{"formula": "NaLiIr2O4", "sg": "P2/m, No. 10", "case": "ε_biax = +2.4% in the (010) plane", "xc": "DFT (PBE)", "lattice constant a [Å]": 5.316, "cell length b [Å]": 3.177, "c lattice constant [Å]": 5.721, "ρ [g/cm^3]": 8.811, "mean nearest-neighbor separation [Å]": 2.169, "shortest bond length from Ir to its first coordination sphere [Å]": 2.086}
{"formula": "α-Bi2SeO5", "sg": "Aem2", "case": "-4.5% biaxial strain in the (100) plane", "xc": "HSE06 hybrid DFT", "calculated minimum vertical band gap [eV]": 4.007}
{"formula": "Mg2In2O5", "sg": "P6_3/mmc, No. 194", "case": "ε_biax = -2% in the (11-20) plane", "xc": "DFT (PBE)", "strain-induced change in total energy [meV per atom]": 5.592, "average of the two in-plane principal stresses (tension taken as positive) [GPa]": -3.136}
{"formula": "SiO2", "sg": "P6222", "case": "+1% uniaxial strain along [0001]", "xc": "vdW-DF2", "strain-induced change in total energy [meV per atom]": 0.220, "uniaxial stress (tension positive) [GPa]": 0.851}
{"formula": "SnSi5", "sg": "Amm2, No. 38", "xc": "PET-MAD-S 1.6 (machine-learned potential)", "formation energy per atom [eV/atom]": 0.10}
{"formula": "Nb5Sn3", "sg": "I4/mcm, No. 140", "xc": "PET-OMAD-S (machine-learned potential)", "volume per atom [Å^3/atom]": 19.0}
{"formula": "NiCu7", "sg": "Fm-3m, No. 225", "case": "ε_biax = +2% in the (001) plane", "xc": "PET-OMat-S (machine-learned potential)", "volume per atom [Å^3/atom]": 11.7}
{"formula": "Ga3Al5N8", "sg": "Cm, No. 8", "xc": "PET-OMat-S (machine-learned potential)", "volume per atom [Å^3/atom]": 11.0}
{"formula": "Zn2SSe", "sg": "P-4m2", "case": "+0.75% biaxial strain in the (110) plane", "xc": "DFT (PBE)", "remark": "without LO-TO splitting", "highest Γ-point phonon frequency [cm^-1]": 268}
{"formula": "LaBiAl2O6", "sg": "Imm2, No. 44", "xc": "r2SCAN meta-GGA", "ρ [g/cm^3]": 7.540, "mean nearest-neighbor separation [Å]": 1.985, "lattice constant a [Å]": 5.371, "cell length b [Å]": 7.543, "c lattice constant [Å]": 5.412, "average nearest-neighbor distance at the 5-coordinate Bi site [Å]": 2.380}
{"formula": "TiHfSi2", "sg": "Pmmm", "xc": "DFT (PBEsol)", "volume per atom [Å^3/atom]": 15.6}
{"formula": "nickel monoxide (NiO)", "sg": "R-3m, No. 166", "xc": "DFT (PBEsol)", "Voigt–Reuss–Hill shear modulus [GPa]": 77.06, "modulus of elasticity (Hill average) [GPa]": 207.4, "C11 [GPa]": 325.1, "C12 [GPa]": 166.6, "C13 [GPa]": 186.7, "C33 [GPa]": 288.8, "experiment": "shear modulus 89.5 GPa (trigonal, single crystal, 300 K, Hill average from single-crystal constants, ultrasonic pulse), Young's modulus 231.9 GPa (single crystal, 298 K, Voigt-Reuss-Hill average of measured pseudocubic elastic constants)"}